DFT results

We ran HISS on TaIr₂In intermetallic (space group I4/mmm, no. 139) and found that its theoretical bandgap energy is 0.00 eV. When In2Ga2SSe3 (space group Pm) (-1% biaxial strain in the (001) plane) is calculated with DD-r2SCANH, the theoretical bandgap energy is 2.05 eV. We ran hybrid DFT (HSE06) on zinc-blende germanium carbide (space group F-43m, no. 216) and found that its theoretical bandgap energy is 2.39 eV. When NaCl-type magnesium selenide (ε_[111] = -0.75%, uniaxial) is calculated with GLLB-SC, the theoretical bandgap energy is 3.86 eV. In the lab, unstrained MgSe (zincblende, F-43m) shows a band gap of 4.0 eV. We ran hybrid DFT (HSE06) on SnPbGe₂ (tin lead germanide) (space group Pmc2₁, no. 26) (+0.8% biaxial strain parallel to (001)) and found that its theoretical bandgap energy is 0.00 eV. When Al₂BP₃ (space group P3m1, no. 156) (+3% strain along the [0001] axis, no transverse cell relaxation) is calculated with DD-RSH-CAM, the theoretical bandgap energy is 1.67 eV. We ran hybrid DFT (HSE06) on Li₂BeSiTe₄ (space group I-4, no. 82) (pressure: 2 GPa) and found that its theoretical bandgap energy is 2.11 eV. When CdBeSSe (space group Cm, no. 8) is calculated with DFT (PBEsol), the theoretical bandgap energy is 1.38 eV. We ran AM05 on Ta₂ZnAl intermetallic (space group Amm2, no. 38) and found that its theoretical bandgap energy is 0.00 eV. We ran HSEsol on chalcopyrite CuInS2 (space group I-42d) and found that its theoretical bandgap energy is 1.11 eV. In experiments on CuInS2 (I-42d), the band gap is 1.54 eV (chalcopyrite). When Mg₃Zn₂S₃Se₂ (space group R3m, no. 160) is calculated with M05-2X, the theoretical bandgap energy is 5.55 eV. When AgZn₂AlO₄ (silver zinc aluminum oxide) (space group I-42m, no. 121) is calculated with DFT (r2SCAN), the theoretical bandgap energy is 0.73 eV. When Cu₃InSnSe₂ (copper indium tin selenide) (space group R-3m, no. 166) is calculated with SG4, the theoretical bandgap energy is 0.00 eV. When LiTiRhPb intermetallic (space group F-43m, no. 216) (ε_[001] = -0.5%, uniaxial) is calculated with hybrid DFT (HSE06), the theoretical bandgap energy is 1.44 eV. When Nb₅Ta₂ intermetallic (space group R-3m, no. 166) is calculated with TM, the theoretical bandgap energy is 0.00 eV. We ran DFT (r2SCAN) on Li₂CdSiSe₃Te (space group Cm, no. 8) and found that its theoretical bandgap energy is 1.85 eV. When Ga₄Se₃S₂ (space group C2/m, no. 12) is calculated with hybrid DFT (HSE06), the theoretical bandgap energy is 0.00 eV. When Tl₂SiF₆ (thallium hexafluorosilicate) (space group Fm-3m, no. 225) (constrained to the Cs₂SiF₆ lattice) is calculated with DFT (r2SCAN), the theoretical bandgap energy is 5.56 eV. When Sr3Ca5As4 (space group C2) (+2.25% shear strain between [010] and [001]) is calculated with DFT (r2SCAN), the theoretical bandgap energy is 0.00 eV. We ran DD-RSH-CAM on Y₂Ge₂O₇ (yttrium pyrogermanate) (space group C2/m, no. 12) (+2% biaxial (001) strain at constant perpendicular cell length) and found that its theoretical bandgap energy is 7.70 eV. We ran TM on RbBrF₆ (rubidium hexafluorobromate) (space group R-3m, no. 166) (+3% biaxial strain parallel to (10-10)) and found that its theoretical bandgap energy is 3.78 eV. We ran M05-2X on BiCuSeO (space group P4/nmm) and found that its theoretical bandgap energy is 4.18 eV. Measurements on BiCuSeO (P4/nmm) find a band gap of 0.8 eV (tetragonal ZrCuSiAs type, powder, 300 K, UV-Vis diffuse reflectance). We ran hybrid DFT (HSE06) on Mg₂ZnO₃ (magnesium zinc oxide) (space group I4/mmm, no. 139) (ε_[001] = +1.6%, uniaxial) and found that its theoretical bandgap energy is 4.14 eV. We ran hybrid DFT (HSE06) on Ag₂CdSiSSe₃ (space group Cm, no. 8) (+2% biaxial strain parallel to (001)) and found that its theoretical bandgap energy is 1.40 eV. When MoIr₅ intermetallic (space group Cmmm, no. 65) is calculated with DFT (r2SCAN), the theoretical bandgap energy is 0.00 eV. When WCo₅ intermetallic (space group P-62m, no. 189) is calculated with hybrid DFT (HSE06), the theoretical bandgap energy is 0.00 eV. When SrAg₂GaGe (strontium silver gallium germanide) (space group Imm2, no. 44) is calculated with hybrid DFT (HSE06), the theoretical bandgap energy is 0.00 eV. When CrNi₂ intermetallic (space group P6₃/mmc, no. 194) is calculated with DFT (LDA), the theoretical bandgap energy is 0.00 eV. We ran DFT (PBEsol) on CaF₂ (calcium fluoride) (space group Fm-3m, no. 225) (ε_[110] = -2%, uniaxial) and found that its theoretical bandgap energy is 7.27 eV. When unstrained CaF2 (fluorite, Fm-3m) is measured, the band gap is 12.11 eV (298 K). When AuAlF6 (space group R-3) is calculated with hybrid DFT (HSE06) (remark: doubtful: a missing or small moment may come from starting with too little spin, or none), the theoretical bandgap energy is 0.00 eV. We ran hybrid DFT (HSE06) on Si₅C₃ (space group Amm2, no. 38) (pressure: 8 GPa) and found that its theoretical bandgap energy is 0.00 eV. We ran SCAN on NaScS2 (space group R-3m) (on the lattice of NaAlS2) and found that its theoretical bandgap energy is 1.55 eV.